First-principles data

| formula | symmetry | case | measured | functional | remark | result |
|---|---|---|---|---|---|---|
| CaSrZrSnO<sub>6</sub> | P4/mmm | - | - | HSE06@PBE | - | calculated band gap 3.76 eV |
| β-tetraphosphorus pentasulfide | - | +1.5% [001] uniaxial strain, lateral dimensions fixed | - | rev-vdW-DF2 | - | energy relative to the unstrained cell 0.309 meV/atom; uniaxial stress, positive in tension 0.393 GPa |
| Dy<sub>2</sub>FeNi<sub>2</sub>B<sub>6</sub> | Cmmm | - | - | PBE | - | formation energy -0.52 eV per atom |
| niobium oxide diiodide (NbOI<sub>2</sub>) | - | atomically thin sheet | - | PBEsol | - | electron affinity 4.36 eV |
| chromium niobate (CrNbO<sub>4</sub>) | I-4m2 | +1% biaxial strain parallel to (001) | - | r2SCAN | - | largest spin moment on one atom 2.856 μB; energy relative to the unstrained cell 2.850 meV/atom; mean in-plane stress, positive in tension 4.042 GPa |
| SnGe2O6 | C2/c | -0.5% biaxial strain in the (001) plane | - | PBEsol | - | lowest optical phonon at the zone centre (negative if imaginary) 57.76 cm⁻¹ |
| EuBi<sub>3</sub> | P4/mmm | +0.75% biaxial strain parallel to (001) | - | PBEsol | - | magnetic moment 0.00 μB per atom |
| ZnMnSeTe | R-3m | - | - | PBE | - | magnetic moment 1.18 μB per atom |
| Sn<sub>2</sub>SSe | P4/mmm | - | - | PET-OMAD-S (machine-learned potential) | - | shear modulus (Hill average) 22.06 GPa; Young's modulus (Hill average) 57.34 GPa; elastic constant C11 78.14 GPa; elastic constant C12 58.92 GPa; elastic constant C13 6.23 GPa; elastic constant C33 130.8 GPa |
| sodium niobate (NaNbO<sub>3</sub>) | Pna2<sub>1</sub> | -1.5% biaxial strain parallel to (001) | unstrained NaNbO3 (Pbcm): volume = 11.89 Å³/atom (diffraction) | LDA | - | volume 11.1 Å³ per atom |
| Ta2WS6 | Cm | - | - | PBE+D3(BJ) | - | density of states within about 0.2 eV of the Fermi level 0.533 states/eV per atom |
| bismuth oxybromide (BiOBr) | Pnma | +2.25% biaxial strain parallel to (001) | - | r2SCAN+D4 | - | electron effective mass 0.62 electron masses |
| HfTaMoSi6 | P2 | +3.6% biaxial strain in the (100) plane, other dimensions held | - | PBEsol | doubtful | energy relative to the unstrained cell 51.95 meV/atom |
| thortveitite-type indium disilicate | - | +1.5% biaxial strain parallel to (100) | unstrained In2Si2O7 (C2/m): volume = 11.89 Å³/atom (300 K, diffraction) | PET-OMAD-S (machine-learned potential) | - | volume 12.2 Å³ per atom |
| LaNdCuO<sub>4</sub> | I4mm | - | - | PBE | - | lattice constant a 3.985 Å; lattice constant c 12.27 Å; density 6.997 g/cm³; mean distance to the nearest neighbour 2.192 Å; shortest distance from Cu to its first shell of neighbours 1.993 Å; longest distance from Cu to its first shell of neighbours 1.993 Å |
| CsRb<sub>3</sub>Se<sub>6</sub> | Cm | -1.5% biaxial strain parallel to (001) | - | PBEsol | - | volume 32.6 Å³ per atom |